When Ge8SSe7 (space group P-1, triclinic) is calculated with r²SCAN+D4, the E_f is -0.23 eV atom⁻¹.
When palladium selenide (Pd3Se2) (space group R32, rhombohedral) is calculated with r²SCAN, the E_f is -0.30 eV atom⁻¹.
We ran r²SCAN on Ag8Al8TeS15 (space group C2) and found that its E_f is -0.88 eV atom⁻¹.
When the (331) face of C15 CaPt2 is calculated with r²SCAN, the surface formation energy is 1.44 J/m^2.
When BaSm2PtO5 (space group P4/mbm) is calculated with HSE06 (remark: 4f levels left out), the calculated bandgap energy is 3.89 eV.
We ran r²SCAN+U on yttrium manganese iron oxide (Y2MnFeO6) (space group P21/c, monoclinic) and found that its calculated density is 5.64 g/cc and its decomposition energy (negative if stable) is 8 meV atom⁻¹.
When the (010) face of Ti5Ir intermetallic (space group Cmmm, orthorhombic) is calculated with r²SCAN, the surface formation energy is 2.12 J/m^2.
We ran r²SCAN+rVV10 on the (110) surface of Rb2TiO3 (space group Cmcm) and found that its surface formation energy is 0.57 J/m^2.
When 24R-CSi is calculated with r²SCAN+rVV10, the mean atomic volume is 10.3 A^3/atom. Experiment gives it a volume of 10.37 Å³/atom (24-layer polytype, diffraction).
When Ba4Rh intermetallic (space group Cmce, orthorhombic) is calculated with r²SCAN, the E_f is -0.20 eV atom⁻¹.
When CuC2N3H2 (space group P-1, triclinic) is calculated with HSE06, the calculated bandgap energy is 3.62 eV.
When Ti2MoAu intermetallic (space group P4/mmm, tetragonal) is calculated with r²SCAN, the calculated density is 9.93 g/cc, the decomposition energy (negative if stable) is -35 meV atom⁻¹, the E_coh is 4.96 eV atom⁻¹ and the DOS at EF is 0.79 per eV per atom.
When NaCl-type BiLa (no spin) is calculated with r²SCAN, the E_f is -1.31 eV atom⁻¹. In experiments on BiLa (NaCl type, Fm-3m), the formation enthalpy is -53 kcal/mol.
When the (120) face of platinum sulfide (PtS) (space group P42/m, tetragonal) is calculated with r²SCAN, the surface formation energy is 1.09 J/m^2.
When Sr8PbCu7F32 (space group Immm) is calculated with r²SCANh (remark: the magnetic order is undecided), the maximum local moment m_max is 0.80 μB, the saturation magnetic polarisation Js is 0.02 T and the energy of the lowest non-ferromagnetic order relative to the ferromagnetic state is 0.0 meV per magnetic atom.
When TiPt2Cu intermetallic (space group Pmmn, orthorhombic) is calculated with r²SCAN, the mean atomic volume is 14.3 A^3/atom.
When Os2TaAl intermetallic (space group Fm-3m, cubic) is calculated with r²SCAN, the bulk modulus is 291 GPa.
We ran PBEsol on a dilute Ga solute in Ti16GaSi31 (space group C2) and found that its dopant heat of solution ΔH_sol is 0.35 eV, its dopant solution energy at the solubility limit is 0.47 eV, its ΔV per solute atom is 3.3 Å³ and its vacancy–solute binding energy Eb is 0.29 eV.
When the (010) face of AsSbSe3 (space group P21/c, monoclinic) is calculated with r²SCAN+D4, the surface formation energy is 0.16 J/m^2.
When the (100) face of scandium aluminum oxide (Sc3AlO) (space group Pm-3m, cubic) is calculated with r²SCAN+rVV10, the surface formation energy is 1.48 J/m^2.
When CuCdGaS3 (space group I-42d) is calculated with the study of doping limits (r²SCAN, against HSE06's band edges), the p-type dopability limit above the valence band edge is 0.33 eV, the n-type pinning energy below the CBM is 0.36 eV and the doping limit (lesser of n-type and p-type) is 0.33 eV.
When strontium calcium fluoride (Sr2CaF6) (space group Immm, orthorhombic) is calculated with an estimate of Eu²⁺'s light (r²SCAN+U ΔSCF and a learned potential's force constants, scaled to measurement), the estimated photon energy of the 5d–4f luminescence of divalent europium is 2.83 eV.
We ran r²SCAN+rVV10 on Ba3GeO4 (space group Pmn21, orthorhombic) and found that its calculated density is 5.75 g/cc, its decomposition energy (negative if stable) is 134 meV atom⁻¹ and its E_coh is 5.29 eV atom⁻¹.
We ran r²SCAN+rVV10 on the (010) face of lead zirconium oxide (PbZrO3) (space group Amm2, orthorhombic) and found that its surface formation energy is 1.48 J/m^2.
When zirconium nickel carbide (Zr3NiC) (space group Cmcm, orthorhombic) is calculated with r²SCAN, the calculated density is 6.83 g/cc, the decomposition energy (negative if stable) is 24 meV atom⁻¹, the E_coh is 6.47 eV atom⁻¹ and the DOS at EF is 0.61 per eV per atom.
We ran r²SCAN on chalcopyrite ZnGeP2 (space group I-42d) and found that its calculated density is 4.17 g/cc, its decomposition energy (negative if stable) is -42 meV atom⁻¹ and its E_coh is 3.32 eV atom⁻¹. Experimentally, ZnGeP2 (I-42d) has a density of 4.17 g/cm³ (chalcopyrite).
When Sr2Co2I (space group P63/mmc) is calculated with r²SCAN, the calculated density is 5.13 g/cc, the E_coh is 3.33 eV atom⁻¹ and the DOS at EF is 0.268 per eV per atom.
We ran HSE06 with spin-orbit coupling where it matters, at 300 K on wurtzite BP (space group P63mc, hexagonal) and found that its hole density-of-states effective mass (HSE06) is 0.50 m_e.
We ran r²SCAN on S3Tb4Te (space group P63/mmc, hexagonal) (remark: 4f moments left out) and found that its magnetization M is 0.00 Bohr magnetons per atom.
We ran r²SCAN on bismuthinite (Bi2S3) (space group Pnma) and found that its r2SCAN high-frequency relative permittivity is 11.91. When it is measured, the electronic permittivity is 10.9 (orthorhombic).
When the (101) surface of ScTiN2 (space group C2/m) is calculated with r²SCAN, the WF is 2.37 eV.
When B3 BeTe is calculated with r²SCAN, the bulk modulus is 59 GPa. In the lab, it shows a bulk modulus of 66.8 GPa (zinc blende (B3), powder, 300 K).